Simulation summary

Ba₆MgAu [I4/mmm, no. 139] was studied in vdW-DF-cx (remark: doubtful: it includes the strain energy of another functional's geometry), where its heat of formation equals -0.14 eV/atom.
YMn₃Ga₉ [C2/m, no. 12] (same cell size and shape as YMn₃Al₉) was studied in PBEsol, where its near-Fermi-level density of states (DOS, window half-width ≈ 0.4 eV) equals 0.607 states/eV per atom and its spin polarization around the Fermi energy equals -10.89 %.
Mo2Re2S3Te5 [P3m1] (at 1.5 GPa) was studied in r2SCAN, where its near-Fermi-level density of states (DOS, window half-width ≈ 0.4 eV) equals 0.369 states/eV per atom, its spin polarization around the Fermi energy equals 23.98 % and its maximum atom-resolved spin moment equals 0.679 μB.
Ta₃Mn₈Cd [P3m1, no. 156] was studied in PBEsol, where its magnetic moment per atom equals 0.06 μB per atom.
ordered Mg₀.₄Cd₀.₆Se₀.₆Te₀.₄ [R3m, no. 160] was studied in PBEsol, where its computed electronic band gap equals 0.34 eV.
C₄H₁₄Cl₂CoN₂O₆ [P2₁/c, no. 14] was studied in HSE06, where its mean atomic volume equals 11.0 Å3/atom. Experiment gives C4H14Cl2CoN2O6 (P21/c) a volume of 10.00 Å³/atom (120 K, diffraction).
Na₂PtS₂ [Immm, no. 71] was studied in HSE06, where its heat of formation equals -0.99 eV/atom.
Cd₃Hg₂ZnS₆ [P3m1, no. 156] was studied in r2SCAN, where its computed electronic band gap equals 0.75 eV.